DFT results

| Formula | Symmetry | Case | Method | Remark | Result | lab value |
|---|---|---|---|---|---|---|
| CuCo3 | P-3m1, #164 | - | PBEsol | - | volume 11 Å^3/atom | - |
| GeSc4Te7 | P-3m1, #164 | - | rev-vdW-DF2 | - | enthalpy of formation -1.0 eV per atom | - |
| AgCr6Ge4 | R-3m, #166 | - | PBE | - | length of lattice vector a 5.178 Å; unit-cell edge length c 19.56 Å | - |
| W2Ga3 | P4/m | - | PW91 | doubtful: it includes the strain energy of another functional's geometry | enthalpy of formation 0.3 eV per atom | - |
| PbZrS | P4/nmm, #129 | ε_biax = -4.5% in the (001) plane | PET-OMAD-S (machine-learned potential) | - | volume 20 Å^3/atom | - |
| rock-salt PbSe | Fm-3m, #225 | ε_biax = +1% in the (111) plane | GFN1-xTB (tight binding) | - | volume 26 Å^3/atom | unstrained PbSe (Fm-3m): volume = 28.67 Å³/atom (298 K, diffraction) |
| KCaZrBiO6 | F-43m | - | AM05 | - | lowest zone-centre optic mode frequency (negative when imaginary) -200.7 cm-1 | - |
| SnBaS2 | P2_1/c, #14 | ε_[010] = -1%, uniaxial | r²SCAN+rVV10 | - | m_h* (harmonic average over directions) 0.501 m₀; strain-induced change in total energy 0.443 meV per atom; uniaxial stress (+ tensile, − compressive) -0.488 GPa | - |
| AlGa2N3 | P3m1, #156 | ε_biax = -1.2% in the (10-10) plane | PBE | - | unit-cell edge length c 15.33 Å; volumetric mass density 5.154 g/cc; nearest-neighbor distance averaged over all atoms 1.924 Å; d_min(Ga–first shell) 1.942 Å; longest Ga bond length in the first coordination shell 1.969 Å; relative change in the (10-10) interplanar spacing 0.730 % | - |
| MoCl3 | - | sheet | rSCAN | not the ground state | ionization potential (IP) 5.8 eV | - |
| Eu3SrTa4O14 | Immm | - | PBE+U | - | enthalpy of formation -3.5 eV per atom | - |
| WTaIrPt | Pmm2 | - | PBE | - | volume 16 Å^3/atom | - |
| In3Ag2Au | Amm2, #38 | ε_[100] = -1%, uniaxial | LDA | - | volume 19 Å^3/atom | - |
| ZnSiN2 | P-6m2 | - | PBE+D3(BJ) | - | enthalpy of formation 0.4 eV per atom | - |
| ordered GaP0.5As0.5 | P3m1, #156 | in the unit cell of In2PAs | PET-OMAD-S (machine-learned potential) | - | bulk elastic modulus 23 GPa | - |
| vacancy-ordered double perovskite SnCs2Cl6 | - | - | PBEsol | - | calculated energy gap 2.6 eV | optical gap = 4.89 eV (powder, diffuse reflectance) |
| MoNbHf2N4 | P3m1, #156 | - | PBE | - | enthalpy of formation -1.0 eV per atom | - |
| Ag4CsSe3 | P4/mmm, #123 | - | r2SCAN | - | calculated energy gap 0.0 eV | - |
| HfSSe | - | 2D sheet, uniaxial Δa/a_0 = +0.8%, with a the shortest lattice vector | PBEsol | doubtful | ionization potential (IP) 5.7 eV | - |
| MnTiO2Br2 | Pmm2 | - | rev-vdW-DF2 | - | enthalpy of formation -2.0 eV per atom | - |
| FeMgPbH6 | F-43m, #216 | under an applied pressure of 16 GPa | revPBE | - | m_e* 0.73 m₀ | - |
| ZnAsS | Pnma | - | LDA | - | enthalpy of formation -0.3 eV per atom | - |
| TaAlO4 | I-4m2, #119 | - | SevenNet-l3i5 (machine-learned potential) | - | volume 12 Å^3/atom | TaAlO4 (C2/m): volume = 11.73 Å³/atom (diffraction) |
| ordered SrHf0.5Ti0.5O3 | Amm2, #38 | - | PBE | - | volumetric mass density 6.101 g/cc; nearest-neighbor distance averaged over all atoms 2.086 Å; length of lattice vector a 8.011 Å; cell length b 5.784 Å | - |
| gamma-Si3N4 | Fd-3m | - | PBE+D3 | - | direction-averaged optical dielectric constant 5.244 | Si3N4 (amorphous): electronic permittivity = 3.8 |
| CdBi2S4 | - | sheet | WC | - | calculated direct gap E_g,dir 1.498 eV | - |
| TiO2 | P3_221, #154 | in the unit cell of GeO2 | PBEsol | without LO-TO splitting | top zone-centre optical mode 890 cm-1 | unstrained TiO2 (rutile, P42/mnm): highest zone-centre phonon = 826 cm⁻¹ (single crystal, B2g mode) |
| Ir2Se3 | Pbcn | +3% biaxial strain in the (001) plane | PBEsol | - | longest Ir bond length in the first coordination shell 2.563 Å; relative change in the (001) interplanar spacing -2.507 % | - |
| ZrSi3C2Ge2 | Amm2 | at 10 GPa | LDA | - | density of states within about 0.2 eV of the Fermi energy 0.455 states/eV per atom | - |
| TiSnO4 | Cmmm | - | PBEsol | - | volume 11 Å^3/atom | - |
| WTaS4 | - | 2D sheet, in the unit cell of TaWSe4 | PBE | - | density of states within about 0.2 eV of the Fermi energy 0.370 states/eV per atom | - |
| CrTiC2 | P4/mmm, #123 | - | PBEsol | doubtful: it includes the strain energy of another functional's geometry | ΔE relative to the R-3m configuration 80.66 meV per atom | - |